crystal; symmetry; theory; cell volume per atom [Å³/atom]; experimental value
IrEuLiH6; F-43m; r²SCAN; 10.4; -
Ag5Cu2La4; P2/m; r²SCAN; 24.7; -
PtNb3C; Cmcm; r²SCAN; 15.2; -
RhLaGeSi; P21/m; r²SCAN; 19.8; -
pentavanadium octasulfide; P-1; r²SCAN; 17.4; -
Au2CsAsS4; I222; r2SCAN+rVV10; 27.9; -
Au4Mg2Sr2Ba3; P-3m1; r2SCAN+rVV10; 34.5; -
AgCuSr2; Amm2; r²SCAN; 30.0; -
Ga3Tb; P63/mmc; r²SCAN; 19.2; Ga3Tb (Pm-3m): volume 19.67 Å³/atom (diffraction)
Sn4Cu2Y3; C2/m; r²SCAN; 23.2; -
ZnCuNi6; P-6m2; r²SCAN; 10.9; -
Bi3NaO4At2; Amm2; r²SCAN; 22.4; -
Sr2GeS4; Pnma; r2SCAN+rVV10; 24.8; -
HfZrCo2; P4/mmm; r²SCAN; 16.2; -
RuY2LaCa; P4/mmm; r²SCAN; 33.6; -
Ga4Zn3CuBa2; P-4m2; r²SCAN; 21.6; -